DFT results

We ran PBE on In$_{2}$TeO (R$\bar{3}$m) and found that its volume per atom is 22.0 Å³/atom.
We ran PET-MAD-S 1.6 (machine-learned potential) on PtTa$_{4}$C$_{4}$Sn (P3m1) and found that its volume per atom is 15.8 Å³/atom.
We ran PBEsol on wurtzite indium mononitride (P6$_{3}$mc) and found that its volume per atom is 15.5 Å³/atom. When it is measured, the volume is 15.39 Å³/atom (diffraction).
When pentlandite nonacobalt octasulfide (biaxial ε$_{∥}$ = +1%, (001) plane) is calculated with PBEsol, the volume per atom is 13.4 Å³/atom. In experiments on unstrained Co9S8 (Fm-3m), the volume is 14.39 Å³/atom (diffraction).
When Zn$_{2}$SSe (P3m1) (-1% strain applied along the [0001] axis) is calculated with MACE-MPA-0 (machine-learned potential), the volume per atom is 21.9 Å³/atom.
When TiMoN$_{2}$ (P3m1) is calculated with PBEsol, the volume per atom is 11.7 Å³/atom.
We ran PET-OMAD-S (machine-learned potential) on LaPt$_{5}$ (P6/mmm) (+1.6% strain applied along the [1$\bar{1}$00] axis) and found that its volume per atom is 18.5 Å³/atom. As measured, unstrained LaPt5 (P6/mmm) has a volume of 18.42 Å³/atom (diffraction).
We ran PET-OMat-S+D3(BJ) (machine-learned potential) on BaSrHfZrO$_{6}$ (Pmmm) (+1% strain applied along the [001] axis) and found that its volume per atom is 14.5 Å³/atom.
When ZrTiSe4 (P-4m2) is calculated with r²SCAN, the volume per atom is 22.8 Å³/atom. Experimentally, ZrTiSe4 (P2/m) has a volume of 23.13 Å³/atom (diffraction).
When monoclinic Nb$_{6}$C$_{5}$ (biaxial ε$_{∥}$ = -1.2%, (001) plane) is calculated with SevenNet-l3i5 (machine-learned potential), the volume per atom is 12.3 Å³/atom. In experiments on unstrained Nb6C5 (C2/m), the volume is 12.00 Å³/atom (diffraction).
We ran r2SCAN+D3(BJ) on ScAlN2 (P4/mmm) and found that its volume per atom is 9.9 Å³/atom.
When rock-salt magnesium selenide (-0.75% strain applied along the [110] axis) is calculated with PET-OMat-S+D3(BJ) (machine-learned potential), the volume per atom is 19.9 Å³/atom.
When LaScO3 (C2/m) (-1.5% biaxial strain in the (100) plane) is calculated with MACE-MPA-0 (machine-learned potential), the volume per atom is 16.3 Å³/atom. When unstrained LaScO3 (Pnma) is measured, the volume is 13.31 Å³/atom (diffraction).
When gamma-Zn$_{3}$P$_{2}$O$_{8}$ (P2$_{1}$/c) is calculated with PBEsol, the volume per atom is 12.3 Å³/atom. Experimentally, Zn3P2O8 (C2/c) has a volume of 12.80 Å³/atom (diffraction).
We ran r²SCAN on ScInGa2Al2N6 (Cm) (-0.5% biaxial strain in the (100) plane) and found that its volume per atom is 12.2 Å³/atom.
We ran PBEsol on TeSe (I4/mmm) and found that its volume per atom is 26.2 Å³/atom.
We ran SevenNet-0 (machine-learned potential) on trizinc diarsenide (Zn$_{3}$As$_{2}$) (P4$_{2}$/nmc) and found that its volume per atom is 21.2 Å³/atom. In the lab, it shows a volume of 20.33 Å³/atom (diffraction).
When WMoN$_{2}$ (Pmm2) (+0.75% strain applied along the [100] axis) is calculated with PET-OMAD-S (machine-learned potential), the volume per atom is 10.0 Å³/atom.
We ran SevenNet-0 (machine-learned potential) on CoPd (P-6m2) and found that its volume per atom is 13.5 Å³/atom.
We ran MACE-MPA-0 (machine-learned potential) on SnSi$_{3}$O$_{8}$ (P2/m) (biaxial ε$_{∥}$ = +0.8%, (001) plane) and found that its volume per atom is 9.2 Å³/atom.
We ran PET-OMat-S (machine-learned potential) on LaSi$_{2}$NbO$_{8}$ (I$\bar{4}$m2) and found that its volume per atom is 12.2 Å³/atom.
When rock-salt gallium mononitride is calculated with PBEsol, the volume per atom is 9.4 Å³/atom. Experimentally, GaN (P63mc) has a volume of 11.52 Å³/atom (diffraction).
We ran PBE+U on Na$_{2}$NiSi$_{2}$O$_{6}$ (Fdd2) and found that its volume per atom is 13.2 Å³/atom.
We ran MACE-MPA-0 (machine-learned potential) on MnAu2 (I4/mmm) (+3% biaxial strain in the (001) plane) and found that its volume per atom is 17.9 Å³/atom.
We ran PET-OMAD-S (machine-learned potential) on InGa2Sb3 (P3m1) and found that its volume per atom is 30.5 Å³/atom.
When KYZr$_{2}$O$_{6}$ (Amm2) is calculated with PBE, the volume per atom is 14.4 Å³/atom.
We ran rigid-ion Morse (force field) on Zn$_{2}$SnGeO$_{6}$ (R3) (-1% strain applied along the [0001] axis) and found that its volume per atom is 10.4 Å³/atom.
We ran PET-OMat-S (machine-learned potential) on PbCaFeTaO$_{6}$ (F$\bar{4}$3m) (under an applied pressure of 9 GPa) and found that its volume per atom is 11.6 Å³/atom.
When PtCo2Si6 (P-3m1) is calculated with rev-vdW-DF2, the volume per atom is 13.8 Å³/atom.
When HgMg$_{3}$S$_{2}$Se$_{2}$ (P3m1) (biaxial ε$_{∥}$ = -3%, (11$\bar{2}$0) plane) is calculated with TPSS, the volume per atom is 25.2 Å³/atom.
We ran LDA on Li$_{2}$SeO (P6$_{3}$mc) and found that its volume per atom is 12.5 Å³/atom.
When SnO2 (P1) is calculated with rigid-ion Morse (force field), the volume per atom is 31.9 Å³/atom. When SnO2 (P42/mnm) is measured, the volume is 11.91 Å³/atom (diffraction).